- K3In2Te4 [P1]: HSE06 calculated band gap 1.73 eV
- Ca7FeTa32O88 [C2]: r²SCAN calculated band gap 1.39 eV
- Y6Bi17RhO36 [P1]: HSE06 calculated band gap 2.34 eV
- BaBiO(BO3) [Pnma]: HSE06 calculated band gap 4.98 eV
- double perovskite Sr2GdRuO6: HSE06 calculated band gap 2.36 eV
- K2P3 [Fddd]: HSE06 calculated band gap 1.65 eV
- Mg2SnSe4 [I-4]: HSE06 calculated band gap 2.34 eV
- HgZn7Ta8O28 [C2]: r2SCANh calculated band gap 4.32 eV
- Ca2Hf3O8 [C2/m]: HSE06 calculated band gap 5.84 eV
- Ac2SnTe [I41/amd]: r2SCAN+rVV10 calculated band gap 0.00 eV
- NaGdTiO4 [Pbcm]: HSE06 calculated band gap 4.23 eV
- CaIrO3-type MgGeO3: HSE06 calculated band gap 4.77 eV; vs measured: MgGeO3 (Pbca): optical gap = 5.68 eV (polycrystal, 295 K, diffuse reflectance)
- RbSb2Se4 [P-1]: DD-RSH-CAM with spin-orbit coupling calculated band gap 1.66 eV
- SmBiO4 [C2/c]: HSE06 (remark: 4f levels left out) calculated band gap 2.24 eV
- Sc2SeS2 [Immm]: HSE06 calculated band gap 2.06 eV
- MgPtO3 [R-3]: HSE06 calculated band gap 3.84 eV